Sr3Ga2Ge4O14 (space group No. 150) by DFT-r2SCAN → density 5.10 g/cm³, energy above competing phases 0 meV/atom, cohesive energy 5.23 eV/atom
ZrOF2·2H2O (space group Pnnm) by r2SCAN+rVV10 → net moment 0.0 μB/atom
PdPt2S6 (space group No. 166), temperature: 300 by Boltzmann equation in r2SCAN+rVV10 → mean lattice thermal conductivity at 300 K by the Boltzmann equation in r2SCAN 81.77 W/(m K)
K2AgNbO4 (space group No. 38) by DFT-HSE06 → calculated band gap 3.1 eV
Li2TiCl6 (space group No. 162) by DD-r2SCANH → excess of the least direct gap over the band gap by DD-r2SCANH 0.10 eV
AcTeI (space group No. 129) by r2SCAN+rVV10 → energy of formation -1.8 eV/atom
LiTlRe2O8 (space group P-3) by r2SCAN+rVV10 → volume 16 Å³/atom
CaBi2SnI4 (space group No. 164) by r2SCAN+rVV10 → density 5.64 g/cm³, energy above competing phases 32 meV/atom, cohesive energy 2.93 eV/atom
TiNbRe2 (space group No. 225) by DFT-r2SCAN → density 13.65 g/cm³, cohesive energy 6.99 eV/atom, states at Fermi level 0.49 per eV per atom
TlSe (space group No. 166) by r2SCAN with spin-orbit coupling → inversion energy by r2SCAN (negative if inverted) -0.58 eV
CaCO3 (space group R3m) by DFT-r2SCAN → energy of formation -2.4 eV/atom; vs experiment: CaCO3 (calcite, R-3c): formation enthalpy = -1206.9 kJ/mol, or -2.5017 eV/atom
SrReCdH7 (space group No. 44) by DFT-HSE06 → calculated least direct gap 3.06 eV
Hf3Zr3TcBi2 (space group P-62m) by DFT-r2SCAN (remark: the magnetic order is undecided) → net moment 0.0 μB/atom
SrSnGeSe4 (space group No. 40) by r2SCAN+rVV10 → calculated band gap 1.2 eV
ThCr2Si2-type BaNi2As2 by r2SCAN+rVV10, from the optical spectrum → plasma energy of the free electrons 4.58 eV; vs experiment: plasma energy = 4.67 eV (single crystal, in the basal plane, 300 K, reflectance)
LiAsTe2 (space group No. 227) by DFT-r2SCAN → calculated band gap 1.0 eV